Simulation summary

Measurements on CrSb (P63/mmc) find a formation enthalpy of -0.03109 eV/atom (powder, 298 K, high-temperature direct synthesis calorimetry). According to PW91, NiAs-type chromium antimonide (initialized in the P63/mmc phase) (remark: doubtful: it includes the strain energy of another functional's geometry) has a formation energy of 0.09 eV/atom.